First-principles data

crystal  symmetry  case  lab value  theory  volume [Å³ per atom]
KBF4  I-42m  -  KBF4 (Pnma): volume 13.97 Å³/atom (diffraction)  DFT (PBE)  16.6
Ca2IP  No. 166  -  volume 29.75 Å³/atom (diffraction)  HSE06 hybrid DFT  29.8
MgSi2Y2  No. 127  -  -  r2SCAN meta-GGA  21.8
C2CaMo  No. 194  -  -  r2SCAN meta-GGA  13.0
F11K2Ti3  No. 25  -  -  r²SCAN+U  16.6
Co5Ge2LiMg2  No. 166  -  -  r2SCAN meta-GGA  12.2
Al8Mg3Ni4  No. 225  -  -  DFT (PBEsol)  14.4
Mn9O10  No. 3  -  -  r²SCAN+U  13.5
BCSc  No. 194  -  -  r2SCAN meta-GGA  8.9
Au3CsS2  No. 164  -  volume 28.11 Å³/atom (diffraction)  r²SCAN+rVV10  27.8
F4MnSn  No. 109  -  -  r²SCAN+U+rVV10  15.6
Na2WF8  I422  no spin  -  r2SCAN meta-GGA  16.9
InIrSn  No. 216  -  -  r2SCAN meta-GGA  21.3
Cu2KO3  No. 65  -  -  r2SCAN meta-GGA  14.6
Mn2Pt3  I4/mmm  -  -  DFT (PBE)  14.8
MnSbO4  P21/c  -  -  r²SCAN+U  11.0
manganese(IV) fluoride (MnF4)  No. 113  -  -  r²SCAN+U  11.8
AuGeY  No. 186  -  volume 20.52 Å³/atom (diffraction)  DFT (PBE)  21.2
potassium vanadium trioxide (KVO3)  No. 62  -  KVO3 (Pbcm): volume 15.87 Å³/atom (diffraction)  r2SCAN meta-GGA  15.9
N2O4S6  No. 1  -  -  PBE+D3  18.6
Al5Co11W4  No. 87  -  -  r2SCAN meta-GGA  12.3
Cr2I12Mn3  No. 148  -  -  r²SCAN+U+rVV10  32.8
Be2KO3Rb  No. 62  -  -  r²SCAN+rVV10  14.8
C3Fe2SiW3  No. 38  -  -  r2SCAN meta-GGA  10.8
arsenopyrite-type RuSSb  -  -  -  DFT (PBE)  18.8
HNZr  No. 64  -  -  r2SCAN meta-GGA  13.2
HgMnO3  No. 62  -  -  r²SCAN+U  10.7
AgF3Pd  No. 62  -  -  r2SCAN meta-GGA  14.0
Ba2Cd2In6Rh9  No. 166  -  -  r2SCAN meta-GGA  19.5
Co9Ga8Ge2  No. 166  non-spin-polarized  -  r2SCAN meta-GGA  12.0
CoMn4O8P  No. 119  -  -  r2SCAN meta-GGA  10.8
CoO2H  Pnnm  -  CoO2H (P63/mmc): volume 7.77 Å³/atom (diffraction)  r2SCAN meta-GGA  6.8